With GGA-PBE, we obtain for LiBOF2 in Pna21 a volumetric mass density of 2.27 g cm⁻³, an energy relative to competing phases of 26 meV atom⁻¹ and a cohesion energy of 5.42 eV/atom.
Calculations on Gd2WO6 in Ccce, no. 68 with r2SCAN+rVV10 yield a largest local moment of 6.84 μB, a μ_0M_s of 0.00 T and an energy of the lowest non-ferromagnetic order relative to the ferromagnetic state of -4 meV per magnetic atom.
With r²SCAN, we obtain for Rb3ZnH5 in I4/mcm a formation energy of -0.31 eV/atom.
With HSE, we obtain for calcite-type AlBO3 in R-3c, no. 167 a computed Eg^dir of 8.05 eV.
With GGA-PBE, we obtain for EuCo2Si2 in I4/mmm, no. 139 a modulus of rigidity (G) of 82.8 GPa and a Young's modulus of 199 GPa.
With r²SCAN, we obtain for AgRhF6 in P-1 a volumetric mass density of 4.98 g cm⁻³, an energy relative to competing phases of -49 meV atom⁻¹ and a cohesion energy of 3.29 eV/atom.
In the lab, CsSnCl3 (Pm-3m) shows a band gap of 2.83 eV (cubic perovskite, powder, 300 K, UV-visible diffuse reflectance). Calculations on cubic perovskite CsSnCl3 with HSEsol yield a computed E_gap of 1.06 eV.
Calculations on NiFe5O8 in C2/m, no. 12 with r2SCAN+U yield a computed E_gap of 0.43 eV.